Cs2AgSbBr6 double perovskite (Fm-3m): calculated and measured properties

### Lattice constant a
| source | value | notes |
|---|---|---|
| GGA-PBEsol | 11.08 Å | calculated |
| r²SCAN | 11.23 Å | calculated |
| experiment | 11.158 Å | single crystal, single-crystal X-ray diffraction |

### Band gap
| source | value | notes |
|---|---|---|
| r²SCAN | 1.10 eV | calculated |
| LDA | 0.55 eV | calculated |
| HSEsol | 1.40 eV | calculated |
| LAK | 1.31 eV | calculated |
| r2SCAN+rVV10 | 1.04 eV | calculated |
| HSE | 1.48 eV | calculated |
| PBE0@PBE | 2.29 eV | calculated |
| PBE+D3(BJ) | 0.70 eV | calculated |
| AM05 | 0.76 eV | calculated |
| HSE06@PBE | 1.60 eV | calculated |
| GGA-PBEsol | 0.63 eV | calculated |
| vdW-DF | 1.02 eV | calculated |
| GGA-PBE | 0.81 eV | calculated |
| DD-r2SCANH with spin-orbit coupling | 2.00 eV | calculated |
| experiment | 1.64 eV | double perovskite, indirect |